Computed values

| Crystal | Symmetry | Case | Method | Remark | Result | lab value |
|---|---|---|---|---|---|---|
| Ga2AlN3 | Cm | - | DFT (PBE) | - | unit cell dimension a 11.73 Å; b lattice parameter 3.187 Å; c 7.568 Å; crystal density 5.068 g/cc; ⟨dNN⟩ 1.931 Å; ∠(a, c) of the conventional cell 105.1 ° | - |
| PtSeTe | P3m1 | -1% uniaxial deformation along [1-100] | PBE+D3(BJ) | - | volume 21.7 Å^3/atom | - |
| ScAlO3 | R-3c | - | r²SCAN+D3(BJ) | - | computed direct band gap 4.527 eV | - |
| HfZrN2 | P3m1 | - | DFT (PBEsol) | - | volume 11.6 Å^3/atom | - |
| SiO2 | P6_222 | - | DFT (PBEsol) | without LO-TO splitting | highest phonon wavenumber at q = 0 (without LO–TO splitting) 1179 1/cm | SiO2 (P42/mnm): highest zone-centre phonon = 966.2 cm⁻¹ (Raman) |
| β-CuCl | - | - | MACE-MPA-0 (machine-learned potential) | - | volume 20.1 Å^3/atom | volume = 21.25 Å³/atom (diffraction) |
| AlBN2 | P-4m2 | -1% (100) biaxial strain | r2SCAN meta-GGA | - | volume 8.0 Å^3/atom | - |
| InAg7O4 | C2/m | - | DFT (PBE) | doubtful: the gap is so narrow that the bands may be crossed or inverted | computed bandgap 0.04 eV | - |
| ZnTe | P63/mmc | - | PW91 | - | near-Fermi-level density of states (DOS, window half-width ≈ 0.2 eV) 0.265 states/eV per atom; ⟨vF⟩ 5.485 10⁵ m/s | - |
| Li4GeSiP4 | Amm2 | at the lattice parameters of Li4PbSiP4 | DFT (PBEsol) | - | near-Fermi-level density of states (DOS, window half-width ≈ 0.2 eV) 0.217 states/eV per atom | - |
| PbSi4Ge5 | R3m | - | PET-OMat-S (machine-learned potential) | without LO-TO splitting | highest phonon wavenumber at q = 0 (without LO–TO splitting) 386 1/cm | - |
| TiNbN2 | C2/m | -1.5% uniaxial deformation along [010] | AM05 | - | volume 9.9 Å^3/atom | - |
| Al2PAs | R3m | +3% (0001) biaxial strain | r2SCAN meta-GGA | - | volume 22.7 Å^3/atom | - |
| Cr3GaB4 | Pmmm | +3.6% biaxial strain in the (001) plane, other dimensions held | DFT (PBEsol) | doubtful | shortest Ga–neighbor distance in the first coordination shell 2.263 Å; longest Ga–X distance (X = first-shell neighbor) 2.263 Å | - |
| Sc5InN6 | C2/m | - | r2SCAN meta-GGA | - | volume 11.6 Å^3/atom | - |
| Re2S3Se | Cm | - | rev-vdW-DF2 | - | near-Fermi-level density of states (DOS, window half-width ≈ 0.2 eV) 0.277 states/eV per atom | - |